crystal & space group & system & functional & remark & result & lab value \\
\hline
Sm4SbSe3 & I4/mmm & - & r2SCAN & - & volume per atom 30 Å^3/atom & - \\
Nb2Cu3 & I4/mmm & - & PBEsol & - & volume per atom 14 Å^3/atom & - \\
KNbS3 & Amm2 & uniaxial strain ε = -3.6% along [001] & PBEsol & - & volume per atom 23 Å^3/atom & - \\
KCoBr3 & P6_3/mmc & antiferromagnetic order between adjacent (0001) planes & PBEsol & - & density of states N(E) averaged over approximately E_F ± 0.2 eV 1.466 states/eV per atom; maximum local spin moment 2.189 μB; energy difference ΔE relative to the calculation started from ferromagnetic (FM) order 104.2 meV per Co atom & - \\
Fe3Cu5 & P2/m & - & r2SCAN & - & magnetic moment 0.0 μB/atom & - \\
Zn2HgS2Te & I-4m2 & at 3 GPa & AM05 & - & direction-averaged hole mass m_h (harmonic mean) 0.188 m_0 & - \\
CoV & Pm-3m & uniaxial strain ε = -1% along [110] & CHGNet 0.3.0 (machine-learned potential) & - & volume per atom 12 Å^3/atom & - \\
beta-CoB4O7 & - & in the ferromagnetic phase & r2SCAN & - & volume per atom 8 Å^3/atom & - \\
NaMgSb & P4/nmm & -2% uniaxial strain along [110] & PBEsol & - & volume per atom 27 Å^3/atom & unstrained NaMgSb (P4/nmm): volume = 27.57 Å³/atom (diffraction) \\
Mn6Al2BC & R-3m & - & PBEsol & - & magnetic moment 0.9 μB/atom & - \\
MnGe2O5 & P-1 & same cell size and shape as HgGe2O5 & PBEsol+DMFT & - & maximum long-time d-shell magnetic moment in the paramagnetic phase 4.880 μB; instantaneous d-shell moment (maximum over sites) 4.892 μB & - \\
Rb4AuI2Cl & P-1 & - & r2SCAN & - & theoretical VBM–CBM gap 3.5 eV & - \\
Zn4P2BrCl & I-4 & - & HSE12s & - & theoretical VBM–CBM gap 2.9 eV & - \\
Ag2Sb2MnSe6 & C2/c & - & r2SCAN & - & volume per atom 24 Å^3/atom & - \\
Cs4Ag2AsSb & Amm2 & - & r2SCAN & doubtful & m_e* 0.42 m_0 & - \\
MnCoFe2 & P4/mmm & - & rSCAN & - & density of states N(E) averaged over approximately E_F ± 0.2 eV 0.492 states/eV per atom; Fermi velocity averaged over the Fermi surface 2.693 10⁵ m/s; electron spin polarization in an energy window around E_F 63.24 %; maximum local spin moment 2.757 μB & - \\
WMo3S2Se6 & P3m1 & - & rev-vdW-DF2 & - & volume per atom 20 Å^3/atom & - \\
Mg4PdRh & Cmmm & - & LDA & - & density of states N(E) averaged over approximately E_F ± 0.2 eV 0.411 states/eV per atom & - \\
GeH2ClI & Pna2_1 & - & r2SCAN+D3(BJ) & - & theoretical direct band gap 3.831 eV & - \\
LaLuO3 & P3m1 & (11-20) biaxial strain, ε = +1.6% & HSE06@PBE & - & theoretical direct band gap 5.940 eV & LaLuO3 (Pnma): optical gap = 5.6 eV (at an unstated temperature, on a single crystal) \\
C4H12CuN2O4 & P21/c & at 0.5 GPa & PBEsol+D3(BJ) & - & magnetic moment 0.0 μB/atom & - \\
SiGe & P-6m2 & (10-10) biaxial strain, ε = -0.75% & GW (G0W0 from r2SCAN) & - & theoretical direct band gap 1.384 eV & - \\
Cd2InSbO6 & R3 & same cell size and shape as Mg2InSbO6 & RS-DDH & - & theoretical VBM–CBM gap 3.8 eV & - \\
alpha-As2Te3 & C2/m & +4.5% shear strain between [001] and [010] & HSE06+D3(BJ) & - & theoretical direct band gap 0.766 eV & unstrained As2Te3 (C2/m): band gap = 1.0 eV (298 K) \\
LaHfSbO6 & P312 & +1% biaxial strain in the (11-20) plane, other dimensions held & HSE06 & - & strong-absorption onset (α = 10 μm⁻¹) 5.998 eV; reflectance at 589 nm 9.082 %; optical constant n at 589 nm 1.863; optical extinction coefficient at a wavelength of 589 nm 0.000; optical constant n at 193 nm 2.381; optical extinction coefficient at a wavelength of 193 nm 0.323 & - \\
SrMg2PbTe4 & P2/m & - & PBEsol & - & theoretical VBM–CBM gap 0.8 eV & - \\
PbCdSTe & R3m & (0001) biaxial strain, ε = +1.5% & PBEsol & - & volume per atom 27 Å^3/atom & - \\
Rh & Fm-3m & +1% biaxial strain in the (110) plane & HSE06 & - & volume per atom 14 Å^3/atom & unstrained Rh (Fm-3m): volume = 13.75 Å³/atom (diffraction) \\
C2H7N3S2 & P-1 & - & vdW-DF2 & - & m_e* 1.67 m_0 & - \\
VPt2Al4 & R-3m & - & mBEEF & not the ground state & magnetic moment 0.0 μB/atom & - \\
Ba2CdSe2F2 & P-4m2 & - & MS0 & - & volume per atom 25 Å^3/atom & - \\
cubic perovskite SrFeO3 & - & (001) biaxial strain, ε = +2% & PBEsol & - & magnetic moment 0.7 μB/atom & unstrained SrFeO3 (Pm-3m): saturation moment per atom = 0.7 μB (in a saturating field, 4 K, pulsed-field magnetization along [111]) \\